tetragonal Hf2SnSiO8 (space group I-4m2), +1.5% (001) biaxial strain
functional: GGA-PBE
lowest optical phonon at the zone centre (negative if imaginary): 54.08 cm⁻¹
mean electronic relative permittivity: 4.310
long-wavelength refractive index (mean over directions): 2.076
birefringence (extraordinary less ordinary index): 0.142

PbSe, sheet
functional: GGA-PBEsol
mean in-plane Young's modulus of the sheet: 53.22 N/m

monoclinic KAgH2O2 (space group Pm)
functional: GGA-PBEsol
mean electron effective mass: 0.47 m_e

monoclinic CGeSi10 (space group Cm)
functional: PET-OMat-S (machine-learned potential)
formation energy: 0.15 eV/atom

Ge4Te3S, 2D sheet, +0.8% equibiaxial in-plane strain
functional: PBE0@PBE
calculated band gap: 2.02 eV

SnReS2Se2, sheet
functional: GGA-PBE
mean distance to the nearest neighbour: 2.479 Å
height between the outermost atoms: 3.399 Å
lattice constant a: 3.346 Å
lattice constant b: 6.503 Å
mean distance from the Sn site to its 6 nearest neighbours: 2.738 Å

orthorhombic ZrGeO4 (space group Pmn2_1)
functional: SevenNet-0+D3(BJ) (machine-learned potential)
volume: 11.3 Å³/atom
experiment: ZrGeO4 (I41/a): volume = 10.41 Å³/atom (diffraction)

trigonal WTaSTe3 (space group P3m1)
functional: r2SCAN+rVV10
density of states within about 0.2 eV of the Fermi level: 0.649 states/eV per atom